Computed values

formula, symmetry, system, method, calculated minimum direct band gap [eV], experiment
monoclinic Ba2CN2I2, C2/m, "(010) facet, 9.5 Å slab", PBEsol, 3.140, -
Al4PAsSb2, P3m1, "(11-20) surface, 6.2 Å film", HISS, 1.508, -
GaAl4N5, I-4, "(100) surface, 10.4 Å film", HSEsol, 1.961, -
orthorhombic InGaAlP3, Cmc21, -, r2SCAN, 1.816, -
BaGaAlTe4, -, "(100) film, about 8 Å thick (on the ordered crystal's own axes), with S for the outermost Te", HSE06, 3.025, -
KScSe2, -, "(11-20) surface slab, thickness t ≈ 14 Å (ordered-cell indices), Cs substitution at the outermost K sites", HSE06, 2.422, -
tetragonal LiGaO2, I-42d, "(110) facet, 9.5 Å slab", PBEsol, 2.672, "bulk LiGaO2 (Pna21): band gap 5.6 eV (powder, optical band gap)"
YInV2O8, I-4m2, "(100) surface, 3.5 Å film", r2SCAN, 2.766, -